Calculated properties

Q: What does PBE give for the (110) surface of FeCo2Pt [Pmmm] (6.3 Å film)?
A: The magnetization M is 1.67 Bohr magnetons per atom.

Task: estimate the PBEsol result for a neutral platinum-site vacancy (site 3 of 3) in IrPtSi2 [Cm] (32-atom cell).
Answer: average outward movement of the atoms coordinating the defect site -0.069 Å and maximum host-atom displacement Δr_max 0.218 Å

Task: estimate the RPBE result for the (010) facet of SiO2 [Cc] (4.4 Å film).
Answer: calculated smallest valence-to-conduction band gap at the same k-point 5.880 eV
In the lab, bulk SiO2 (P42/mnm) shows an optical gap of 8.75 eV (single crystal, 290 K, optical absorption threshold).

Q: What does r2SCAN give for the (110) facet of LiGe2N3 [Cmc21] (9.6 Å film)?
A: The average distance from each atom to its closest neighbor is 1.832 Å, the height difference between the highest and lowest nuclei in the film is 8.054 Å and the minimum interatomic distance is 1.751 Å.

Task: estimate the PBE+D2 result for the (0001) surface of ilmenite-type LiNbO3 [R-3] (4.7 Å film).
Answer: E_vac − E_CBM 2.48 eV
When LiNbO3 (R3c) is measured, the electron affinity is 1.5 eV.

Q: What does r2SCAN give for the (010) facet of HfNbAl6 [C2/m] (9.7 Å film)?
A: The work function Φ is 4.32 eV.

Q: What does PBE give for the (110) surface of WGeSi [I4mm] (4.6 Å film)?
A: The surface energy γ is 1.87 J m-2.

Task: estimate the r2SCAN+rVV10 result for a two-dimensional (2D) nanosheet of MnC2O6 [P21/c] (2 layers).
Answer: ionization potential (IP) 8.86 eV

Q: What does LDA give for a two-dimensional (2D) nanosheet of GeSb2S2Te2 [R3m] (2 layers)?
A: The cleavage energy is 0.37 J m-2.

Q: What does PBEsol give for zinc blende ZnS [F-43m]?
A: The unit cell dimension a is 5.355 Å, the ρ is 4.215 g/cm3, the average distance from each atom to its closest neighbor is 2.319 Å and the mean bond length at the S site for 4-fold coordination is 2.319 Å.
When it is measured, a = 5.409 Å (sphalerite (zinc blende)) and the density is 4 g/cm³ (sphalerite, natural, 1.18 wt% Fe).

Task: estimate the PBE result for a (001)-oriented film of Co2Ni2Cu (about 12 Å thick (on the ordered crystal's own axes), with Pt for the outermost Co).
Answer: density of electronic states g(E) within roughly 0.2 eV on either side of the Fermi level 1.340 states/eV per atom, near-E_F spin polarization -52.27 % and highest spin moment of any atom 1.664 μ_B

Task: estimate the PBE result for the (11-20) facet of WAlN2 [P3m1] (7.5 Å film).
Answer: surface energy γ 1.25 J m-2

Task: estimate the PBE+D3(BJ) result for a two-dimensional (2D) nanosheet of BiSbI6 [R3] (1 layer).
Answer: ionization potential (IP) 6.19 eV

Task: estimate the PBE result for the (110) facet of HfTiSi4 [F222] (4.2 Å film) (remark: doubtful: it includes the strain energy of another functional's geometry).
Answer: surface energy γ 1.85 J m-2

Task: estimate the PBE result for the (110) facet of Cd3SSe2 [Cmc21] (4.2 Å film).
Answer: average distance from each atom to its closest neighbor 2.549 Å, height difference between the highest and lowest nuclei in the film 3.619 Å and minimum interatomic distance 2.481 Å

Q: What does PET-OMat-S (machine-learned potential) give for In2GaAlSe3S3 [P1]?
A: The compression modulus is 63 GPa.